DFT results

α-cristobalite GaPO₄, under uniaxial strain of -0.8% in the [010] direction by PBEsol => lattice parameter along the a axis 7.022 Å, length of lattice vector b 6.973 Å, unit-cell parameter c 6.960 Å, mass density 3.210 g/cm3, nearest-neighbor distance averaged over all atoms 1.589 Å, smallest first-neighbour distance of phosphorus 1.542 Å [experiment: GaPO4 (C2221): a = 6.967, b = 6.967, c = 6.866 Å (diffraction, on the paper's own axes); unstrained GaPO4 (orthorhombic (pseudotetragonal), C2221): density = 3.26 g/cm³ (metastable modification, X-ray density)]